First-principles data

When HoIr in Pm-3m is calculated with revTPSS, the formation energy from the elements is -0.76 eV per atom. As measured, it has a formation enthalpy of -161 kJ/mol (298 K, high temperature calorimetry). When wurtzite-stannite Cu2CdGeS4 in Pmn21 is calculated with RPBE, the formation energy from the elements is -0.37 eV per atom. We ran optB86b-vdW on orthorhombic W₃Al₂O₁₂ and found that its formation energy from the elements is -2.52 eV per atom. When cubic Laves phase Rh₂La is calculated with r²SCAN, the formation energy from the elements is -0.72 eV per atom. When cubic Cu₃N in No. 221 is calculated with LDA, the formation energy from the elements is 0.20 eV per atom. Experimentally, Cu3N (Pm-3m) has a formation enthalpy of 17.78 kcal/mol (298 K). We ran HSEsol on rock-salt NaF in No. 225 and found that its formation energy from the elements is -2.83 eV per atom. Experiment gives it a formation enthalpy of -576.5 kJ/mol (rocksalt, 298 K). We ran HSE06+D3 on B1 PbTe and found that its formation energy from the elements is -0.44 eV per atom. Measurements on it find a formation enthalpy of -69.5 kJ/mol. When 1T-TiS₂ in No. 164 is calculated with r²SCAN, the formation energy from the elements is -1.50 eV per atom. When it is measured, the formation enthalpy is -407.1 kJ/mol, or -1.4064 eV/atom (A (low-temperature solid), 298 K). When monoclinic CdSiO₃ in No. 14 is calculated with rev-vdW-DF2, the formation energy from the elements is -2.23 eV per atom. Experimentally, it has a formation enthalpy of -1189 kJ/mol (monoclinic, 298 K). When hexagonal Ru₂Gd in No. 194 is calculated with GGA-PBEsol, the formation energy from the elements is -0.23 eV per atom. In the lab, it shows a formation enthalpy of -65.1 kJ/mol (powder, direct synthesis calorimetry). When L21 InTiNi₂ is calculated with BEEF-vdW, with its ensemble's spread, the formation energy from the elements is -0.33 eV per atom. Experiment gives it a formation enthalpy of -114 kJ/mol (by high-temperature direct reaction calorimetry). When tetragonal CuAg₃S₂ in No. 141 is calculated with SCAN, the formation energy from the elements is -0.10 eV per atom. We ran r²SCAN on Na2SiO3 in Cmc21 and found that its formation energy from the elements is -2.56 eV per atom. Measurements on Na2SiO3 (Cmc21) find a formation enthalpy of -1556.7 kJ/mol (298 K). When α-InCl in P213 is calculated with optB86b-vdW, the formation energy from the elements is -0.98 eV per atom. Measurements on it find a formation enthalpy of -186 kJ/mol (cubic). When B20 FeGe in P213 is calculated with HSEsol, the formation energy from the elements is 0.09 eV per atom. When orthorhombic Sn₂BaS₅ in No. 56 is calculated with HSE06, corrected for spin-orbit coupling, the formation energy from the elements is -0.94 eV per atom. We ran rVV10 on T1-Mo₅Si₃ and found that its formation energy from the elements is -0.31 eV per atom. In the lab, Mo5Si3 (I4/mcm) shows a formation enthalpy of -305.6 kJ/mol, or -0.3959 eV/atom (298 K, direct synthesis calorimetry). When orthorhombic Rb₄GeP₄Se₁₂ in No. 29 is calculated with HSE, the formation energy from the elements is -0.63 eV per atom. We ran revTPSS on B31 NiSi and found that its formation energy from the elements is -0.58 eV per atom. In the lab, it shows a formation enthalpy of -89.6 kJ/mol (298 K). We ran MS2 on orthorhombic BiSeI in No. 62 and found that its formation energy from the elements is -0.40 eV per atom. In experiments on it, the formation enthalpy is -102.4 kJ/mol (powder, 298 K, EMF with an ionic-liquid electrolyte). When orthorhombic Bi₂Ca in No. 63 is calculated with optB88-vdW, the formation energy from the elements is -0.59 eV per atom. When beta-GaN is calculated with HSE, the formation energy from the elements is -0.55 eV per atom. In experiments on GaN (P63mc), the formation enthalpy is -37.7 kcal/mol (standard heat of formation extracted from N2 equilibrium pressure curve, equilibrium N2 pressure). We ran MACE-MPA-0 (a learned potential that was trained on PBE), at its own relaxed structure and not DFT's on cubic perovskite ZrBaO₃ and found that its formation energy from the elements is -3.17 eV per atom. Experiment gives it a formation enthalpy of -1780 kJ/mol (298 K, Barin's thermochemical tables). When antifluorite Li₂Te is calculated with PBE+D3, the formation energy from the elements is -1.05 eV per atom. In the lab, it shows a formation enthalpy of -355.64 kJ/mol (298.15 K). When tetragonal Ni₂TmB₂C in No. 139 is calculated with revPBE, the formation energy from the elements is -0.50 eV per atom. When hexagonal Sn₃Y₅ in No. 193 is calculated with PET-OMATPES (a learned potential that was trained on r2SCAN), at its own relaxed structure and not DFT's, the formation energy from the elements is -0.89 eV per atom. Experiment gives Sn3Y5 (P63/mcm) a formation enthalpy of -582.4 kJ/mol (calorimetry). We ran MACE-MPA-0 (a learned potential that was trained on PBE), at its own relaxed structure and not DFT's on cubic Na₂O in No. 225 and found that its formation energy from the elements is -1.19 eV per atom. Experimentally, it has a formation enthalpy of -417.98 kJ/mol, or -1.444 eV/atom (γ, 298.15 K). We ran r2SCAN+D4 on monoclinic TlAsS₂ in No. 14 and found that its formation energy from the elements is -0.34 eV per atom. We ran HSE06+D3 on C15 ScAl2 in Fd-3m and found that its formation energy from the elements is -0.55 eV per atom. As measured, it has a formation enthalpy of -141.6 kJ/mol (reaction calorimetry). We ran LDA on FeB-type LaSi and found that its formation energy from the elements is -0.75 eV per atom. In the lab, LaSi (Pnma) shows a formation enthalpy of -130 kJ/mol (298 K). When monoclinic Pb₂NbO₈Se₂Cl in No. 4 is calculated with revPBE (remark: it relaxed far from the starting structure), the formation energy from the elements is -1.32 eV per atom. We ran r2SCAN+D4 on trigonal CoBr₂ in No. 164 and found that its formation energy from the elements is -0.63 eV per atom. Experiment gives it a formation enthalpy of -221 kJ/mol (hcp anion layers).